HSE06 hybrid DFT run on Hf2CSb (space group R-3m) finished: calculated bandgap energy = 0.00 eV
optB88-vdW run on orthorhombic ordered Mg₀.₅Zn₀.₅Se (space group Pna2₁), (110) slab, 10.7 Å film finished: calculated bandgap energy = 2.07 eV
HSE06 hybrid DFT run on hexagonal C₂SbSiTi₄ (space group P6̄m2) finished: calculated bandgap energy = 0.00 eV
GGA-PBEsol run on tetragonal N₄Nb₄Ta₃VZr₄ (space group I4mm) finished: calculated bandgap energy = 0.00 eV
HSE06 hybrid DFT run on tetragonal In₂S₄Zn (space group P4̄2m) finished: calculated bandgap energy = 2.58 eV [lab value: In2S4Zn (phase not stated): band gap 2.6 eV (single crystal, photoelectric measurements)]
PBEsol+DMFT run on HfTiTe4 (space group P2/m) finished: calculated bandgap energy = 0.00 eV
r²SCAN+SOC run on orthorhombic Cs₂PdS₂ (space group Immm), (010) slab, 18.4 Å film finished: calculated bandgap energy = 0.76 eV
DFT-LDA run on monoclinic CuGaO₄Sn₂ (space group C2/m), (100) slab, 5.6 Å film finished: calculated bandgap energy = 2.00 eV
r2SCAN meta-GGA run on TiV2, (110) film, about 9 Å thick, with Sc for the outermost Ti finished: calculated bandgap energy = 0.00 eV
HSE06 hybrid DFT run on Cs2KRhF6 (space group Fm-3m), (110) surface, 12.7 Å film finished: calculated bandgap energy = 4.25 eV
DFT-LDA run on trigonal MnS₂ (space group P3̄m1) finished: calculated bandgap energy = 0.00 eV [lab value: MnS2 (Pa-3): band gap 2.0 eV (approximate value quoted from Zhou et al.)]
GGA-PBEsol run on BeHg₄Te₅, thin (010)-oriented layer, about 9 Å thick (on the ordered crystal's own axes), with S for the outermost Te finished: calculated bandgap energy = 0.54 eV